Computed values

NbW$_{3}$ [P4/mmm, no. 123]; DFT-r2SCAN; theoretical band gap 0.00 eV
Sr$_{2}$La$_{2}$O$_{2}$Te$_{3}$ [C2/m, no. 12]; DFT-HSE06; lowest optical phonon at the zone centre (negative if imaginary) 53.85 cm⁻¹
BaAu$_{2}$Ga$_{2}$ [I4/mmm, no. 139]; DFT-r2SCAN; phonon-limited resistivity at 300 K 33.3 μΩ cm
Tl$_{2}$MnCl$_{5}$Br [I4mm, no. 107], using the Cs$_{2}$MnCl$_{5}$Br cell parameters; optB88-vdW; net moment 0.33 μB/atom
La$_{3}$C$_{2}$ [P$\bar{3}$m1, no. 164]; DFT-PBEsol; resistivity times mean free path, ρλ (in the basal plane) 22.87 10⁻¹⁶ Ω m²; resistivity times mean free path, ρλ (along c) 72.13 10⁻¹⁶ Ω m²; Poisson's ratio (Hill average) 0.321
K2Na2SeTe [P4mm]; MS-PBEl; mean electron mass 0.28 m_e
ordered Sc$_{0.5}$Al$_{0.25}$Ga$_{0.25}$N [C2/m, no. 12]; DFT (LDA) (remark: doubtful); mean electron mass 0.43 m_e
ordered Ge$_{0.125}$Si$_{0.875}$ [P$\bar{4}$m2, no. 115], +4.5% (001) biaxial strain; DFT-r2SCAN; lattice constant a 4.042 Å; lattice constant c 10.53 Å; density 2.600 g/cm³; mean distance to the nearest neighbour 2.407 Å; shortest distance from Si to its first shell of neighbours 2.401 Å; longest distance from Si to its first shell of neighbours 2.434 Å
PtH2Br2 [Cmmm]; HSE06+D3(BJ); bulk modulus 26 GPa
Ti3Si4C7 [R3m], +2% biaxial strain in the (10-10) plane; DD-r²SCANH; theoretical smallest direct gap 1.869 eV
epsilon-zirconium dihydride [I4/mmm, no. 139]; DFT-r2SCAN; lattice constant a 3.524 Å; lattice constant c 4.420 Å; density 5.641 g/cm³; mean distance to the nearest neighbour 2.080 Å; mean distance from Zr to its 8 nearest neighbours 2.080 Å; vs lab value: a = 3.52, c = 4.45 Å (tetragonal), density = 5.61 g/cm³ (298 K)
Pt$_{3}$TeS$_{5}$ [Cm, no. 8], -3% uniaxial strain parallel to [010]; BEEF-vdW; energy relative to the unstrained cell 7.507 meV/atom; uniaxial stress, positive in tension -3.463 GPa
ordered AlP$_{0.5}$As$_{0.5}$ [R$\bar{3}$m, no. 166]; DFT-r2SCAN; density of states within about 0.2 eV of the Fermi level 0.277 states/eV per atom
PtAg2In [I-4m2]; AM05; energy of formation -0.18 eV/atom
MgYCuGa [F-43m]; BEEF-vdW (remark: without LO-TO splitting); top optical phonon 217 cm-1
NbTi$_{3}$Sb$_{2}$P$_{2}$ [P3m1, no. 156], +3% strain along the [0001] axis, no transverse cell relaxation; PET-OMat-S (machine-learned potential) (remark: without LO-TO splitting); top optical phonon 392 cm-1
GaAs [P42/mnm], +3.6% biaxial strain in the (001) plane, other dimensions held; DFT-PBEsol (remark: without LO-TO splitting); top optical phonon 258 cm-1; vs lab value: unstrained GaAs (F-43m): highest zone-centre phonon = 269.1 cm⁻¹ (polycrystal, 295 K, micro-Raman)
Zr$_{2}$HgN [Cmcm, no. 63]; DFT-PBEsol; density of states within about 0.2 eV of the Fermi level 0.519 states/eV per atom; shear modulus (Hill average) 69.77 GPa; Young's modulus (Hill average) 182.0 GPa; Poisson's ratio (Hill average) 0.304; longitudinal speed of sound in a polycrystal 4.962 km/s; transverse speed of sound in a polycrystal 2.633 km/s
Ca$_{4}$PNBr$_{2}$ [P2/m, no. 10]; PET-OMAD-S (machine-learned potential); energy of formation -1.54 eV/atom
AgGa$_{2}$Ge [P4/mmm, no. 123], using the MgGa$_{2}$Ge cell parameters; DFT-HSE06 (remark: doubtful); mean Fermi velocity 12.00 10⁵ m/s
Ti$_{3}$PtN [Pm$\bar{3}$m, no. 221], using the Cr$_{3}$PtN cell parameters; r²SCAN+SOC; density of states within about 0.2 eV of the Fermi level 0.559 states/eV per atom
La$_{2}$CuGaSb [P4/mmm, no. 123]; DFT-r2SCAN; energy of formation -0.58 eV/atom
Ag3Ga3S3Te2Se [P31m]; rVV10 (remark: without LO-TO splitting); top optical phonon 282 cm-1
MnPd$_{2}$PtO$_{6}$ [Cmmm, no. 65]; PBEsol+SOC; density of states within about 0.2 eV of the Fermi level 0.405 states/eV per atom; largest spin moment on one atom 4.061 μB; largest orbital moment on one atom, in size 0.015 μB